Simulation summary

Crystal; Symmetry; Theory; Phonon resistivity ρ_ph perpendicular to c at T = 300 K [μΩ·cm]; c-axis resistivity due to electron-phonon scattering at 300 K [μΩ·cm]; e-ph coupling constant; Mean free path of electrons at 300 K [nm]; observed
VNb4; R-3m; r²SCAN; 40.54; 35.91; 1.758; 1.581; V0.2Nb0.8 (alloy, Im-3m): electron–phonon coupling constant 0.688 (by McMillan's formula, McMillan formula with mu*=0.13)
NbW3VC5; P3m1; r²SCAN; 41.86; 248.9; 0.861; 3.915; -
IrRh2Ga3; P4/mmm; r²SCAN; 14.27; 15.78; 0.248; 14.35; -
BaSr2Mg; P4mm; r²SCAN; 47.06; 46.58; 0.260; 7.129; -